Simulation summary

[DFT-r2SCAN] Ba16CaPt7O24(011) (Amm2) (remark: may be polar): surface energy = 0.8 J/m²
[an estimate of Ce³⁺'s light (PBEsol ΔSCF and a learned potential's force constants)] LaOI (P4/nmm): estimated Stokes shift of Ce³⁺ = 0.16 eV, estimated width of each of Ce³⁺'s two emission bands at 300 K = 165 meV
[DFT-PBEsol] Hf2N2Te (P-3m1): volume = 16 Å³ per atom
[r²SCAN+rVV10] BeSc2Te4 (Pnma): bulk modulus = 50 GPa
[DFT-r2SCAN] NaLi2Sc4W3Mo2Co2 (P4/mmm): energy of formation = 0.0 eV per atom
[r²SCAN+D4] rhombohedral Sb2Te3: mean surface energy of the equilibrium shape = 0.24 J/m², share of the equilibrium shape on its main form of face = 46 %, flatness of the equilibrium shape = 2.29, elongation of the equilibrium shape = 1, sphericity of the equilibrium shape = 0.84, formation energy of a 5 nm particle = -0.061 eV per atom
[DFT-r2SCAN] MgRu2ZnSi2 (P-4m2): bulk modulus = 172 GPa
[r²SCAN+rVV10] SnO2 (P21/c): shear modulus = 95 GPa, Young's modulus = 247 GPa [lab value: SnO2 (P42/mnm): Young's modulus 263 GPa (298 K); SnO2 (rutile, P42/mnm): shear modulus 101.67 GPa (298 K, Hill average from single-crystal constants, ultrasonic pulse)]
[DFT-r2SCAN] La3NdO6 (Ia-3): energy of formation = -3.7 eV per atom
[DFT-r2SCAN] Mn4SnSe8 (F-43m): bulk modulus = 45 GPa
[DFT-r2SCAN] Hf4GaGe (I422): density = 12.27 g/cm³, energy above competing phases = -15 meV/atom, cohesive energy = 6.02 eV/atom, states at Fermi level = 0.57 per eV per atom
[DFT-r2SCAN] HfZr2Ni2 (P4/mbm), (210) surface, no spin: work function = 3.4 eV